{"formula": "Si5C3Sn2", "sg": "Imm2", "xc": "r²SCAN", "density of states N(E) averaged over approximately E_F ± 0.4 eV [states/eV per atom]": 0.235, "highest Γ-point phonon frequency of the simulation cell [cm⁻¹]": 903.2}
{"formula": "LaPdAs2", "sg": "R-3m", "xc": "GGA-PBEsol", "orientationally averaged ρλ figure of merit [10⁻¹⁶ Ω m²]": 18.67, "basal-plane ρλ [10⁻¹⁶ Ω m²]": 14.54, "bulk resistivity × MFP, c direction [10⁻¹⁶ Ω m²]": 43.10, "isotropic Poisson ratio (VRH)": 0.368, "longitudinal acoustic velocity (polycrystalline average) [km s⁻¹]": 4.146, "polycrystalline transverse sound velocity [km s⁻¹]": 1.892}
{"formula": "PbSnSSe", "sg": "C2/m", "xc": "GGA-PBEsol", "computed band gap [eV]": 0.00}
{"formula": "Sb3S2", "sg": "R-3m", "xc": "WC", "density of states N(E) averaged over approximately E_F ± 0.2 eV [states/eV per atom]": 0.615}
{"formula": "IrCoAl2", "sg": "Fm-3m", "case": "on the lattice of IrRhAl2", "xc": "r2SCAN+rVV10", "density of states N(E) averaged over approximately E_F ± 0.2 eV [states/eV per atom]": 0.343, "⟨v_F⟩ [10⁵ m/s]": 6.118, "spin polarization around the Fermi energy [%]": 37.24, "highest spin moment of any atom [Bohr magnetons]": 0.877}
{"formula": "Li8SF6", "sg": "R-3", "xc": "GGA-PBEsol", "lowest optical phonon frequency at Γ (imaginary shown as negative) [cm⁻¹]": 131.7, "orientationally averaged electronic relative permittivity ε_r,∞": 2.420, "static refractive index n(0) averaged over directions": 1.556, "optical birefringence (extraordinary minus ordinary)": 0.003}
{"formula": "VAu3Cu2", "sg": "P4/mmm", "xc": "PET-MAD-S 1.6 (machine-learned potential)", "remark": "not the ground state", "elastic stiffness coefficient c44 [GPa]": 69.09, "isotropic Poisson ratio (VRH)": 0.357, "longitudinal acoustic velocity (polycrystalline average) [km s⁻¹]": 3.845, "polycrystalline transverse sound velocity [km s⁻¹]": 1.811, "Debye temperature (elastic) [K]": 247.2}
{"formula": "Al4PAs2Sb", "sg": "I-42m", "case": "+3% uniaxial strain along [100], other dimensions held", "xc": "GGA-PBEsol", "lowest optical phonon frequency at Γ (imaginary shown as negative) [cm⁻¹]": 87.67}
{"formula": "α-V2O5", "sg": "Pmmn", "case": "+1.5% biaxial strain in the (100) plane", "xc": "GGA-PBEsol", "static dielectric constant ε_0": 16.6, "experimental value": "unstrained V2O5 (Pmmn): static permittivity = 13.84"}
{"formula": "ordered LaTa0.5Nb0.5O4", "sg": "Cm", "xc": "r2SCAN+D3(BJ)", "remark": "doubtful: it includes the strain energy of another functional's geometry", "ΔE_f [eV per atom]": -3.48}
{"formula": "ordered Mg0.5Zn0.5O", "sg": "R3m", "case": "at 2.5 GPa", "xc": "HSE06+BSE", "BSE refractive index at 589 nm": 2.001}
{"formula": "CaCuIn2", "sg": "Cmcm", "xc": "HSE", "V/N [Å³ per atom]": 22.6, "experimental value": "volume = 22.09 Å³/atom (diffraction)"}
{"formula": "Cu3Au3Ga2", "sg": "Fmmm", "xc": "rMS-RPBEl", "remark": "doubtful: it includes the strain energy of another functional's geometry", "ΔE_f [eV per atom]": -0.13}
{"formula": "Mo3S4SeTe", "sg": "Cm", "xc": "r2SCAN+D3(BJ)", "remark": "without LO-TO splitting", "highest-frequency Γ mode without LO–TO splitting [cm⁻¹]": 443}
{"formula": "MgCd2WN4", "sg": "I-42m", "xc": "evGW@r2SCAN", "computed minimum direct band gap [eV]": 3.342}
{"formula": "BaCdAsH", "sg": "P4/nmm", "case": "on the lattice of BaMgAsH", "xc": "r²SCAN", "remark": "without LO-TO splitting", "highest-frequency Γ mode without LO–TO splitting [cm⁻¹]": 809}
{"formula": "ordered In0.25Al0.75N", "sg": "Amm2", "xc": "r²SCAN", "distance from aluminum to the furthest atom in its first coordination sphere [angstrom]": 1.976}
{"formula": "LiMn2GaO4", "sg": "I-42m", "xc": "r²SCAN", "remark": "not the ground state; doubtful: the gap is so narrow that the bands may be inverted", "electron effective mass m* [m_e]": 0.18}
{"formula": "Ni2B", "sg": "I4/mcm", "case": "at 3 GPa", "xc": "MS-PBEl", "density of states N(E) averaged over approximately E_F ± 0.2 eV [states/eV per atom]": 0.585}
{"formula": "ordered Zr0.5Ti0.5Cu2In", "sg": "P4/mmm", "xc": "SCAN", "density of states N(E) averaged over approximately E_F ± 0.2 eV [states/eV per atom]": 0.380}
{"formula": "Pt3Ag2Cu", "sg": "P-3m1", "xc": "WC", "ΔE_f [eV per atom]": -0.07}
{"formula": "Sr2TeBrCl", "sg": "P3m1", "xc": "r2SCAN+rVV10", "V/N [Å³ per atom]": 33.4}
{"formula": "Mg2Sb2O7", "sg": "C2/m", "xc": "LDA", "V/N [Å³ per atom]": 13.5}
{"formula": "ordered In0.5Al0.5MoO4", "sg": "P-3m1", "xc": "GGA-PBEsol", "V/N [Å³ per atom]": 16.0}